First-principles data

Cu2CdGeS4 in I-42m was studied in LDA, where its min. optical phonon freq. at Γ (imag. as negative) equals 61.71 cm⁻¹.
Within PET-OMat-S (machine-learned potential), rhombohedral KSbTe2 in R3m, No. 160 is found to have a min. optical phonon freq. at Γ (imag. as negative) of 63.71 cm⁻¹.
cubic IrCuAl2 intermetallic in Fm-3m, No. 225 was studied in PET-OMat-S (machine-learned potential), where its min. optical phonon freq. at Γ (imag. as negative) equals 116.6 cm⁻¹.
Within r2SCAN, rhombohedral In4N2PAs in R3m, No. 160 is found to have a min. optical phonon freq. at Γ (imag. as negative) of 34.30 cm⁻¹.
Within r2SCAN, YAlO3 in Imma is found to have a min. optical phonon freq. at Γ (imag. as negative) of 102.8 cm⁻¹, a relative permittivity εr (electronic contribution, averaged over directions) of 3.935 and a n∞ (orientational average) of 1.984. Measurements on YAlO3 (Pnma) find a refractive index of 1.938 (at 589 nm). Measurements on YAlO3 (orthorhombic distorted perovskite (Pbnm), Pnma) find an electronic permittivity of 3.677 (single crystal, along a, 300 K, spectroscopic ellipsometry).
Within PBEsol, trigonal Rh2In3 intermetallic in P-3m1, No. 164 (-2.4% uniaxial strain along [0001], other dimensions held) is found to have a min. optical phonon freq. at Γ (imag. as negative) of 105.9 cm⁻¹.
Within HSE06, trigonal PbRuTeO6 in P312, No. 149 (-2% biaxial strain in the (0001) plane) is found to have a min. optical phonon freq. at Γ (imag. as negative) of 71.35 cm⁻¹.
Sr2RuInO6 in Fm-3m (on the lattice of Sr2RuAlO6) was studied in r2SCAN, where its min. optical phonon freq. at Γ (imag. as negative) equals -215.7 cm⁻¹.
cubic potassium hexafluoronickelate (K2NiF6) in Fm-3m, No. 225 was studied in r2SCAN, where its min. optical phonon freq. at Γ (imag. as negative) equals 86.68 cm⁻¹.
Within r2SCAN, orthorhombic Al3BP3As in Pmm2, No. 25 (+0.5% biaxial strain in the (001) plane) is found to have a min. optical phonon freq. at Γ (imag. as negative) of 101.8 cm⁻¹, an orientation-averaged phonon thermal conductivity at 300 K of 32.36 W/m-K and a lattice thermal conductivity (κxx + κyy + κzz)/3 at 300 K with one isotope per element of 32.47 W/m-K.
Within HSE06, rhombohedral Ba2CuAu intermetallic in R3m, No. 160 is found to have a min. optical phonon freq. at Γ (imag. as negative) of 47.72 cm⁻¹.
Within r2SCAN, trigonal In3AsSb2 in P3m1, No. 156 is found to have a min. optical phonon freq. at Γ (imag. as negative) of 32.23 cm⁻¹.